orthorhombic AlF₆Li₂Na (space group Pna2₁) by PBE0 => calculated E_gap 10.49 eV
CaCu2Sn (space group R-3m) by r²SCAN => calculated E_gap 0.00 eV
tetragonal CoFI₄Sc (space group P4̄2c) by r2SCAN+U => calculated E_gap 2.11 eV
trigonal CdO₆Sb₂ (space group P3̄1m) by DD-r2SCANH with spin-orbit coupling => calculated E_gap 4.79 eV [expt.: band gap 3.48 eV (powder, diffuse reflectance)]
rhombohedral MgZrF₆ (magnesium hexafluorozirconate) (space group R3̄) by HSE => calculated E_gap 9.25 eV
orthorhombic IrNiSc (space group Imma) by r²SCAN => calculated E_gap 0.00 eV
orthorhombic KAuO₂ (potassium aurate) (space group Cmcm) by r2SCAN+rVV10 => calculated E_gap 1.84 eV
rhombohedral AgLuTe₂ (space group R3̄m) by HSE => calculated E_gap 1.45 eV
monoclinic BrI₂Sm (space group C2/m) by HSE (remark: 4f levels left out) => calculated E_gap 3.58 eV
tetragonal In₂LaNi₂ (space group I4/mmm) by r²SCAN => calculated E_gap 0.00 eV
cubic P₄S₁₂Si₃ (space group I4̄3d) by r2SCANh => calculated E_gap 3.68 eV
orthorhombic Na₅O₄Y (space group P2₁2₁2) by HSE => calculated E_gap 3.86 eV
triclinic O₅TeTl₄ (space group P1) by HSE => calculated E_gap 1.95 eV
trigonal CsF₆LaTl₂ (space group P3̄m1) by HSE => calculated E_gap 5.20 eV
hexagonal Ir₃LiY₂ (space group P6₃/mmc) by r²SCAN => calculated E_gap 0.00 eV
orthorhombic AcF₆Y (space group Pmn2₁) by r2SCAN+rVV10 => calculated E_gap 8.05 eV
monoclinic Cl₃ScY (space group C2/m) by HSE => calculated E_gap 1.21 eV
trigonal Ba₆ClI₂N₃ (space group P3̄m1) by HSE => calculated E_gap 1.95 eV
tetragonal BaCl₆Hf (space group P4₂/m) by HSE => calculated E_gap 5.32 eV
orthorhombic PbZrF₆ (lead hexafluorozirconate) (space group Cmme) by GGA-PBE => calculated E_gap 5.00 eV
Sn3Br2Cl4 (space group Pnma) by optB86b-vdW => calculated E_gap 2.58 eV
tetragonal FeIrO₆Sc (space group P4₂nm) by r2SCAN+U => calculated E_gap 0.00 eV
monoclinic AsSb₂Se₂ (space group C2/m) by r2SCAN+rVV10 => calculated E_gap 0.11 eV
Cs2TeI4Br2 (space group I4/mmm) by r2SCAN+rVV10 => calculated E_gap 1.52 eV
trigonal Bi₂EuMg₅Sb₂ (space group P3̄m1) by r²SCAN => calculated E_gap 0.00 eV
orthorhombic CoMnRbS₃ (space group C222₁) by r²SCAN => calculated E_gap 0.42 eV
RbGeCl3 (space group R3c) by HSE => calculated E_gap 3.88 eV [expt.: RbGeCl3 (P21/m): optical gap 3.9 eV (powder, UV-visible absorption edge)]
monoclinic Cl₂HfN₂Ti (space group P2/c) by HSE => calculated E_gap 2.24 eV
CdSeO3 (space group Pnma) by r²SCAN => calculated E_gap 3.79 eV
TaTeCl (space group P31m) by r2SCAN+rVV10 => calculated E_gap 0.37 eV
orthorhombic PbICl (lead chloride iodide) (space group Pnma) by DD-r2SCANH with spin-orbit coupling => calculated E_gap 3.14 eV
cubic MnNRh₃ (space group Pm3̄m) by r²SCAN => calculated E_gap 0.00 eV